First-principles data

Crystal & Symmetry & System & Functional & Remark & Result & lab value \\
\hline
tetragonal CrTiBi2O8 & I-4, no. 82 & - & PBE & doubtful & directional harmonic mean hole mass ⟨1/mh*⟩⁻¹ 1.407 m_e & - \\
cubic caesium magnesium fluoride & Pm-3m, no. 221 & - & PBE & doubtful & directional harmonic mean hole mass ⟨1/mh*⟩⁻¹ 1.404 m_e & - \\
tetragonal tantalum dioxide bromide & P4/mmm, no. 123 & - & revPBE & doubtful & directional harmonic mean hole mass ⟨1/mh*⟩⁻¹ 1.896 m_e & - \\
germanium monophosphide & - & ultrathin sheet, -2.4% biaxial strain in its plane & PW91 & doubtful & directional harmonic mean hole mass ⟨1/mh*⟩⁻¹ 0.331 m_e & - \\
trigonal ScIn3N4 & P3m1, no. 156 & - & LAK & - & directional harmonic mean hole mass ⟨1/mh*⟩⁻¹ 0.424 m_e & - \\
orthorhombic H2SeO4 & P2_12_12_1, no. 19 & +0.5% uniaxial strain along [010] & r2SCAN+D3(BJ) & doubtful & directional harmonic mean hole mass ⟨1/mh*⟩⁻¹ 4.635 m_e & - \\
gamma-InSe & R3m & -0.8% uniaxial strain along [11-20] & PBE+D3(BJ) & - & directional harmonic mean hole mass ⟨1/mh*⟩⁻¹ 0.116 m_e; strain energy Es 0.318 meV per atom; stress along the uniaxial loading direction (positive for tension) -0.433 GPa & unstrained InSe (gamma-rhombohedral, R3m): hole mass = 0.17 m_e (along c, quoted measured value from earlier work) \\
zinc-blende AlP & F-43m & -1.6% biaxial strain in the (111) plane & PBE & - & directional harmonic mean hole mass ⟨1/mh*⟩⁻¹ 0.358 m_e; strain energy Es 6.412 meV per atom; mean in-plane stress σ∥ (positive = tensile) -3.091 GPa & - \\
monoclinic Sn4S5Se3 & Cm, no. 8 & -1% biaxial strain in the (001) plane & LDA & doubtful & directional harmonic mean hole mass ⟨1/mh*⟩⁻¹ 0.590 m_e & - \\
trigonal YGa2InN4 & P3m1, no. 156 & - & PW91 & - & directional harmonic mean hole mass ⟨1/mh*⟩⁻¹ 0.661 m_e & - \\
trigonal Ga2BP3 & P3m1, no. 156 & - & LDA & - & directional harmonic mean hole mass ⟨1/mh*⟩⁻¹ 0.235 m_e & - \\
monoclinic NaOH & P21/m & +0.75% biaxial strain in the (010) plane & PW91 & doubtful & directional harmonic mean hole mass ⟨1/mh*⟩⁻¹ 1.381 m_e & - \\